First-principles data

When KBr (Fm-3m) at ambient pressure is measured, the Poisson's ratio is 0.282 (isotropic average of measured elastic constants).
Task: estimate the PBE result for rock-salt KBr [Fm-3m] (at 3 GPa).
Answer: Poisson's ratio (Voigt–Reuss–Hill average) 0.337

In the lab, GaAs (F-43m) shows a Poisson's ratio of 0.24, a Knoop hardness of 7.35 GPa (Knoop microindentation), a longitudinal speed of sound of 5.2 km/s (cubic), a transverse speed of sound of 3.35 km/s (single crystal, 300 K, piezoelectrically active shear mode) and a Debye temperature of 344 K (cubic).
Q: What does PBEsol give for gallium(III) arsenide?
A: The Poisson's ratio (Voigt–Reuss–Hill average) is 0.246, the Vickers hardness (empirical model) is 6.495 GPa, the vL (polycrystal) is 4.913 km/s, the transverse acoustic velocity vT in polycrystalline form is 2.850 km/s and the Debye temperature from elastic wave velocities is 332.7 K.

Task: estimate the PBE result for antifluorite disodium oxide.
Answer: Poisson's ratio (Voigt–Reuss–Hill average) 0.226, vL (polycrystal) 6.044 km/s, transverse acoustic velocity vT in polycrystalline form 3.597 km/s and Debye temperature from elastic wave velocities 485.3 K

As measured, unstrained SiC (3C, F-43m) has a Debye temperature of 1200 K (300 K). As measured, unstrained SiC (cubic, F-43m) has a longitudinal speed of sound of 11.2 km/s. As measured, unstrained SiC (phase not stated) has a transverse speed of sound of 7640 m/s (ceramic, density 3.1 g/cm3, acoustic microscopy pulse echo). As measured, unstrained SiC (β, ZnS type, F-43m) has a Poisson's ratio of 0.192.
Task: estimate the PBEsol result for 3C-silicon carbide [F-43m] (ε_[110] = -0.8%, uniaxial).
Answer: Poisson's ratio (Voigt–Reuss–Hill average) 0.175, vL (polycrystal) 12.14 km/s, transverse acoustic velocity vT in polycrystalline form 7.622 km/s and Debye temperature from elastic wave velocities 1149 K

When GaSb (F-43m) at ambient pressure is measured, the Poisson's ratio is 0.248 (isotropic average of measured elastic constants), the longitudinal speed of sound is 4.3 km/s and the transverse speed of sound is 2.52 km/s. When GaSb (zincblende, F-43m) at ambient pressure is measured, the Debye temperature is 266 K (300 K).
Q: What does PBEsol give for gallium antimonide (pressurized to 2 GPa)?
A: The Poisson's ratio (Voigt–Reuss–Hill average) is 0.275, the vL (polycrystal) is 4.261 km/s, the transverse acoustic velocity vT in polycrystalline form is 2.373 km/s and the Debye temperature from elastic wave velocities is 260.6 K.

Q: What does PBEsol give for orthorhombic InAlPAs [Pmm2] (under biaxial strain of -0.5% in the (001) plane)?
A: The Poisson's ratio (Voigt–Reuss–Hill average) is 0.289, the vL (polycrystal) is 5.238 km/s, the transverse acoustic velocity vT in polycrystalline form is 2.851 km/s and the Debye temperature from elastic wave velocities is 328.8 K.

Measurements on CsI (Pm-3m) find a Poisson's ratio of 0.26 (CsCl type), a longitudinal speed of sound of 2.212 km/s (CsCl structure, polycrystal, derived from elastic constants and density, VRH average), a transverse speed of sound of 1.276 km/s (CsCl type, 286 K, Hill average of single-crystal elastic constants, ultrasonic pulse) and a Debye temperature of 126 K (CsCl structure, 298 K, from elastic constants, from room-temperature elastic constants).
Task: estimate the LDA result for CsCl-type CsI [Pm-3m].
Answer: Poisson's ratio (Voigt–Reuss–Hill average) 0.252, vL (polycrystal) 2.459 km/s, transverse acoustic velocity vT in polycrystalline form 1.417 km/s and Debye temperature from elastic wave velocities 134.2 K

Task: estimate the PBEsol result for tetragonal AlBN2 [P-4m2] (under biaxial strain of -2% in the (110) plane).
Answer: Poisson's ratio (Voigt–Reuss–Hill average) 0.242, vL (polycrystal) 12.41 km/s, transverse acoustic velocity vT in polycrystalline form 7.233 km/s and Debye temperature from elastic wave velocities 1200 K